Simulation summary

crystal & space group & case & experiment & method & remark & result \\
\hline
SbNbTe$_4$ & P$\bar{6}$m2 & under uniaxial strain of +1.2% in the [1$\bar{1}$00] direction & - & PBE+D3(BJ) & - & mean transverse strain -0.441 % \\
Nb$_5$Mn$_5$Si$_6$ & P31m & at p = 6 GPa & - & DFT (PBE) & - & calculated band gap 0.00 eV \\
LiF & Fm$\bar{3}$m & - & highest zone-centre phonon = 305.2 cm⁻¹ & DFT (PBEsol) & without LO-TO splitting & highest zone-center phonon frequency 315 cm-1 \\
HfMoO$_5$ & Pm & -1.5% isotropic strain within the (001) plane & - & PET-OMat-S+D3(BJ) (machine-learned potential) & - & energy relative to the unstrained cell 4.871 meV/atom; mean in-plane stress, positive in tension -3.919 GPa \\